{"compound": "Sr2ScO3F", "space_group": "P4/nmm", "system": "(100) surface plane, slab thickness = 8.0 Å", "method": "DFT-HSE06", "theoretical band gap [eV]": 4.4, "lab value": "bulk Sr2ScO3F (K2MgF4-type layered perovskite, I4/mmm): band gap = 5.38 eV (powder, diffuse reflectance spectroscopy)"}